Simulation summary

Within vdW-DF-cx, SrAu2Zn in R-3m (using the SrRh2Zn cell parameters) is found to have a N(E) within ~0.2 eV of EF of 0.388 states/eV per atom and a ⟨vF⟩ of 7.917 10⁵ m/s.
Within PET-OMat-S (machine-learned potential), CsRbK2ZnAs2 in R3m is found to have a formation enthalpy of -0.44 eV atom⁻¹.
IrRh2Ga3 in P4/mmm was studied in HSE06 (remark: without LO-TO splitting), where its highest optical phonon frequency at Γ equals 258 cm-1.
Within r2SCAN, Ti3Ir2NiZn3 in P-62m is found to have an intrinsic resistivity at 300 K of 123.1 μΩ cm.
Within PET-OMat-S (machine-learned potential), NbHfCN in R3m is found to have a formation enthalpy of -1.13 eV atom⁻¹.
AgCoPd2As2 in P-4m2 was studied in TM, where its magnetic moment equals 0.23 μB/atom.
Within optB88-vdW, CuPdNi2 in P2/m is found to have a N(E) within ~0.4 eV of EF of 1.332 states/eV per atom, a spin polarization around the Fermi energy of -48.23 % and a largest local spin magnetic moment μ_spin of 0.586 μ_B.
PbHgZn2S4 in R3m was studied in r2SCAN (remark: without LO-TO splitting), where its highest optical phonon frequency at Γ equals 325 cm-1.
Within PBEsol, MgInAlO4 in R3m is found to have a calculated band gap Eg of 2.59 eV.
barium aluminate in P6_322 (-0.75% [1-100] uniaxial strain) was studied in HSE06, where its calculated band gap Eg equals 5.62 eV. When BaAl2O4 (P63) is measured, the optical gap is 6.5 eV (roughly, at 10 K, by ultraviolet excitation spectroscopy, on a powder).
Within r2SCAN, Sn3Si2C3 in Fmm2 (using the Ge3Si2C3 cell parameters) (remark: without LO-TO splitting) is found to have a highest optical phonon frequency at Γ of 933 cm-1.
Mg5Se2Te3 in I-4m2 was studied in r2SCAN, where its lowest zone-centre optic mode frequency (negative when imaginary) equals 42.52 cm-1, its mean electronic dielectric constant ε∞ equals 4.738, its mean long-wavelength refractive index equals 2.177 and its optical birefringence (extraordinary minus ordinary) equals 0.003.
Within PBEsol, Cs2MgH4 in I4/mmm (+1.2% biaxial strain in the (100) plane) is found to have a lowest zone-centre optic mode frequency (negative when imaginary) of 61.30 cm-1, a mean electronic dielectric constant ε∞ of 3.806 and a mean long-wavelength refractive index of 1.951.
Sr3In2As4 in C2/m was studied in r2SCAN0, where its calculated band gap Eg equals 1.56 eV.
Within r2SCAN, Au3NbTe4 in P-43m (remark: doubtful) is found to have an effective mass of electrons of 1.14 m₀.
CdZn3Hg2S5Se in Cm (+3.6% biaxial strain in the (001) plane) was studied in PBEsol, where its energy relative to the unstrained structure equals 19.78 meV atom⁻¹ and its average in-plane stress (tensile positive) equals 3.839 GPa.